Simulation summary

- In4Ga4Sb3AsBi4 (R3m): PET-OMAD-S (machine-learned potential) bulk modulus B 41 GPa
- luzonite AlGa3As4 (P-43m): PW91 bulk modulus B 65 GPa
- In4As2PSb (I-4): MACE-MPA-0 (machine-learned potential) bulk modulus B 51 GPa
- Hf2Zr2SiGe3O16 (P-4m2): SevenNet-0 (machine-learned potential) bulk modulus B 195 GPa
- TiHfCN (P4/mmm): DFT-PBEsol bulk modulus B 270 GPa
- Sc3CdC (Pm-3m): DFT-PBEsol bulk modulus B 99 GPa
- SnSi3 (C2/m): DFT-r2SCAN bulk modulus B 79 GPa
- LiNbO3-type MgTiO3 (R3c): DFT-PBEsol bulk modulus B 173 GPa; vs measured: MgTiO3 (R-3): bulk modulus = 161 GPa (single crystal, high-pressure single-crystal X-ray diffraction)